Computed values

| Compound | Space group | System | Method | Remark | Result | experiment |
|---|---|---|---|---|---|---|
| P substituting for Ir at the Σ3 (112)[1-10] symmetric tilt grain boundary in CsCl-type IrAl | - | one solute atom per 0.88 nm² | r2SCAN meta-GGA | not checked against measurements | segregation energy at the most stable site, relative to a substitutional site in bulk IrAl (negative = favorable segregation) -1.06 eV | - |
| wurtzite GaN with In on 25% of the cation sites | - | stress-free, one quasi-random Ga36In12N48 cell, lowest unconstrained path found for polarization reversal in 48 formula units | DFT (PBEsol) | not checked against measurements | ferroelectric switching barrier 108.0 meV per formula unit | - |
| bare monoclinic ZrO2(-111) | - | reaction Zr* + SiBr4(g) → [1 Si in Zr's place]* + ZrBr4(g) at a top Zr atom (originally bonded to 6 O), 1.33 nm² cell | r²SCAN+rVV10 | not checked against measurements | calculated reaction energy of the conversion reaction 0.65 eV | - |
| antipolar Pbca HfO₂ (100) slab in vacuum (6 cation layers) | - | both surfaces with 1 × (2 F in place of one O) per 26 Å² cell each, indexed to a 10.0 Å × 5.2 Å × 5.0 Å cell | r²SCAN+rVV10 | not checked against measurements; the k-mesh can miss a band edge | energy from the valence band maximum to the vacuum level (average of both surfaces) 9.06 eV; EA (average of both surfaces) 4.21 eV; calculated band gap Eg (counting any surface states) 4.84 eV | - |
| beta-gallium oxide | C2/m, No. 12 | vacancy on the O sublattice, O site with 3 Ga ligands, mean bond length 1.87 Å, net spin moment 1 μB when the charge is +1 and 0 μB when it is 0, metastable geometry at charge +1 | r²SCAN + one-dimensional multiphonon theory with HSE06 coupling | one charge is never the lowest (negative U); the host also self-traps holes; from an extrapolated curve; such values missed their lab check badly, and real capture can be far faster | hole capture cross section by direct multiphonon emission at 300 K for the defect in charge state 0 3.6e-15 cm² | - |
| amorphous SiO₂ surface with Si-CH₃ species at an areal density of 4.1 nm⁻² | - | C atom (in C6H10; bonded to 2 C, and to Si of the surface) of reacted 3-hexyne (turned into C7H13 (with CH3 from the slab, on Si)), adsorption density 0.69 nm⁻² | HSE06 ΔSCF on r²SCAN+rVV10 geometries | not checked against measurements; one small patch, and a learned potential made the glass; other products may be lower | core-level C 1s binding-energy shift (relative to C bonded to 2 C in gaseous hexyne) -1.24 eV | - |
| the gas-phase dissociation Mo(O)H2 → MoH2 + O | - | - | r²SCAN-D4//ωB97X-D3(BJ) | not checked against measurements | bond cleavage energy at 0 K 6.45 eV | - |
| reaction Rh(acac)3(g) + 9 H2O(g) → Rh(s) + 15 CO(g) + 39/2 H2(g) | - | acac: acetylacetonate | r²SCAN+rVV10//rev-vdW-DF2 | this method missed its lab check, putting depositions too far uphill | electronic energy of reaction 27.42 eV; Gibbs free energy of reaction at 200 °C and 1 bar partial pressure of each gas 6.77 eV; Gibbs free energy of reaction at 300 °C and 1 bar partial pressure of each gas 3.42 eV; Gibbs free energy of reaction at 400 °C and 1 bar partial pressure of each gas 0.06 eV | - |
| Ni | Fm-3m | - | rev-vdW-DF2 | - | volume per atom 10.7 Å3/atom | volume 10.94 Å³/atom (293 K, diffraction) |
| amorphous InGaZnO4 (cooled at 270 K/ps) | - | O atom (bonded to 2 In, 1 Ga and 1 Zn; to 1 In and 3 Zn without the defect; 2.76 Å from the defect) at an O vacancy holding one H (charge -1; as H on metal; the missing O was bonded to 1 In and 3 Zn; nearest metals In at 1.6 Å, In at 1.8 Å, Zn at 2.0 Å, Zn at 3.6 Å and In at 3.9 Å) | r2SCAN meta-GGA | such values missed their lab check; a learned potential made the glass; metals trap two of the electrons, and in HSE06 such forms are almost never as stable as charge +1; includes a lasting rearrangement of the glass | NQCC C_Q for ¹⁷O 3.11 MHz; EFG asymmetry parameter η 0.29 | - |
| the gas-phase dissociative ionization e⁻ + CF3CH2OH → CF3⁺ + CH2OH + 2 e⁻ | - | parent molecule: 2,2,2-trifluoroethanol | B2GP-PLYP-D3(BJ)//ωB97X-D3(BJ) | this method's mean absolute error is over its lab check's limit | thermochemical onset at 0 K 13.03 eV | - |
| rhodium molybdenum oxide (Rh₂MoO₆) | P4₂/mnm, No. 136 | - | r2SCAN meta-GGA | - | cell parameter a 4.606 Å; c-axis lattice parameter 9.082 Å | a = 4.606, c = 9.063 Å (diffraction) |
| Ti(OMe)4 adsorbed on a free monolayer of MoS2 | - | undissociated, 0.72 molecules/nm² | RPBE-D3//r²SCAN+rVV10 | not checked against measurements; counts from the monomer, though the vapour can be largely dimers | adsorption energy (negative if bound) -0.63 eV | - |
| In_Nb in NbSi₂(101̄2) (Si-terminated, site depth 1.2 Å) | - | In does not stay on-site when relaxed | rev-vdW-DF2 | this method missed its lab check on pure metals | substitution energy E_sub with InH₃ gas minus 3/2 H₂ as the In reservoir and solid Nb as the Nb reservoir -0.73 eV; segregation energy relative to the equivalent site 4.1 Å below the surface (negative if this site is favored) -2.80 eV | - |
| CH₃CNCH₂ adsorbed on δ-Ni₂Si(100) (b < a < c setting) with Ni termination | - | - | rev-vdW-DF2 | - | nearest-neighbour C_ads–Ni_surf distance 1.89 Å; nearest-neighbour N_ads–Ni_surf distance 1.89 Å; longest intra-adsorbate C-H bond length 1.10 Å; longest intra-adsorbate C-N bond length 1.36 Å; C-C bond length of the adsorbed species 1.50 Å | - |
| O adatom on Mo(110) precovered with 10.7 F atoms per nm² | - | 1.12 nm² surface supercell | r²SCAN+rVV10//rev-vdW-DF2 | the same calculation in rev-vdW-DF2 missed its lab check on clean surfaces; the layer has a lower arrangement that the search missed | formation energy ΔEf with respect to gaseous H₂O and H₂ -1.75 eV; ΔE_ads relative to the clean surface (positive = weaker adsorption) 0.17 eV | - |
| gaseous ZnMe(hfac) | - | name: (hexafluoroacetylacetonato)(methyl)zinc | ωB97X-D3(BJ) | - | zero-point energy 2.817 eV | - |
| 2×1 Si(001) surface (clean except at the reaction site) | - | band of the bend of SiH bonded to three Si (2 modes per cell) at the reacting site before the step Cl* + H* → HCl(g) (at the two atoms of one dimer (Si-Cl and Si-H)), 2.4 nm² supercell | rev-vdW-DF2 | not checked against measurements | IR intensity per cell with the field normal to the surface 0.5 km/mol | - |
| SiH3SiH2 adsorbed on Ru(10-11) | - | - | rev-vdW-DF2 | some starts fell apart, so it may be short-lived | nearest-neighbour Si_ads–Ru_surf distance 2.35 Å; nearest-neighbour H_ads–Ru_surf distance 1.73 Å; longest intra-adsorbate Si-H bond length 1.76 Å; Si-Si bond length of the adsorbed species 2.34 Å | - |
| aqueous conversion of [Ru(HO2)(OH)4(H2O)]⁻ (octahedral, triplet, ligand bound by 1 O, protonated at O) to [Ru(O2)(OH)3(H2O)]⁻ (trigonal bipyramidal, singlet, ligand bound by 1 O) | - | balanced by liquid water; ligand, in any protonation state: peroxide | r²SCAN-D4/SMD//B3LYP-D4 with no outer waters | not checked against measurements | standard Gibbs free energy change at 25 °C 21.4 kJ/mol | - |
| the aqueous cleavage of the Si-O bond of SiF2-O in the ring SiF2O(SiH2O)4 (a cluster model of SiO2) by acid hydrolysis with H3O⁺ | - | 3 further explicit waters, etchant at 1 mol/L, associative path | LC-ωPBE-D3(BJ)/SMD//B3LYP-D4 | this method missed its lab check; probably too high, as the hydronium must stay beside the bond | Gibbs free energy of association of the separated reactants into the reactant complex at 25 °C 39.1 kJ/mol; relative Gibbs energy of TS1 (Si-O formation, 25 °C, separated reactants taken as zero) 71.5 kJ/mol; free energy of intermediate 1 (adduct) at 25 °C with respect to the separated reactants 60.0 kJ/mol; ΔG of TS2 vs. separated reactants (H transfer, 25 °C) 70.5 kJ/mol; second-intermediate free energy referenced to the free reactants (adduct, 25 °C) 70.4 kJ/mol; Gibbs energy ΔG of transition state 3 (hydrogen transfer step) with respect to infinitely separated reactants at 25 °C 73.1 kJ/mol | - |
| [Sn(OH)₆]²⁻(aq) + H₄SiO₄(aq) ⇌ [Sn(H₃SiO₄)(OH)₅]²⁻(aq) + H₂O | - | ligand, in any protonation state: silicate | ωB97M-V/SMD//B3LYP-D4 with no outer waters | not checked against measurements, and ωB97M-V/SMD's mean absolute error on binding constants is 8.1 log units | log_10 K (25 °C) 6.1; ΔG° of reaction at 25 °C -34.6 kJ/mol | - |
| polar orthorhombic (Pca21) ZrO2 with Er on 6.25% of the cation sites and compensating vacancies on 1.56% of the O sites | - | (111) film at 0% biaxial strain, one quasi-random Zr30Er2O63 cell, single domain, axis 1 the long one and 3 along the polarization as counted from fluorite | r2SCAN meta-GGA | not checked against measurements | piezoelectric modulus e33 -1.21 C/m²; piezoelectric modulus e31 -1.47 C/m²; piezoelectric modulus e32 -1.70 C/m²; piezoelectric modulus e15 -0.21 C/m²; piezoelectric modulus e24 0.72 C/m² | - |
| interstitial O₂ in a-InGaZnO with In:Ga:Zn = 10:1:1 | - | at a site beside a void where it rests at charge 0 as a triplet O2 molecule, with O bonded to In at 2.61 Å, and O bonded to Zn at 2.40 Å | DD-PBE0 | a learned potential made the glass; not checked against measurements, and a related check on crystals missed; one site in one model | effective two-electron correlation energy (U_eff) 0.14 eV | - |